Simulation summary

At the DFT-PBE level, a neutral vacancy on the Cd sublattice in Cd1 O4 Zn3 in P3m1, #156 (32-atom cell) (remark: doubtful: the moment doesn't fit the electron count, so bands are partly filled on this k-mesh) shows a computed largest gap near E$_{F}$ of 0.398 eV and a computed energy separation between the highest filled and lowest empty states of 0.000 eV. In experiments on Cd1 O4 Zn3 (alloy, P63mc), the band gap is 2.46 eV (film, near-band-edge luminescence).
According to PBE+D3(BJ), an ultrathin sheet of In3 Te4 in R-3m, #166 (2 layers) has a cleavage energy of 0.46 J m-2.
At the DFT (LDA) level, NiAs-type NiBi in P63/mmc shows an electronic DOS in a window of about ±0.2 eV centered on the Fermi energy of 0.651 states/eV per atom.
According to LAK, TiAl in Pmmm has an electronic DOS in a window of about ±0.4 eV centered on the Fermi energy of 0.816 states/eV per atom.
At the WC level, a (11-20)-oriented surface of As1 Ga3 P2 in P3m1, #156 (3.9 Å film) shows an E$_{vac}$ − E$_{VBM}$ of 5.49 eV.
According to PET-OMat-S (machine-learned potential), chalcopyrite magnesium silicon phosphide has a mean atomic volume of 21.2 Å³/atom. As measured, it has a volume of 20.65 Å³/atom (diffraction).
At the DFT-PBE level, a (11-20)-oriented surface of Al1 As3 Ga1 In1 in P3m1, #156 (8.3 Å film) shows a computed band gap of 1.17 eV.
At the MACE-MPA-0+D3(BJ) (machine-learned potential) level, Al2 Ga1 Li3 S6 in C2, #5 shows a mean atomic volume of 19.1 Å³/atom.
According to DFT-PBEsol, TiV3O8 in P2/m has a ΔE$_{f}$ of -2.59 eV atom⁻¹.
According to DFT-PBEsol, a (1 1 1)-oriented surface of diamond cubic tin (15.1 Å film, hydrogen-capped) has a distance between the slab's top and bottom atomic planes, not counting H of 12.13 Å and a smallest separation between two non-hydrogen atoms of 2.813 Å.
At the DFT-PBE level, a (0 0 1)-oriented surface of S1 Ta1 Te1 in F-43m, #216 (10.6 Å film) shows an electron affinity χ of 4.66 eV.
According to DFT (LDA), a film with its surfaces parallel to the (11-20) planes of Bi1 In2 Sb1 (about 7 Å thick ({110} on the underlying cubic axes), with As for the outermost Bi) has an E$_{vac}$ − E$_{VBM}$ of 4.95 eV.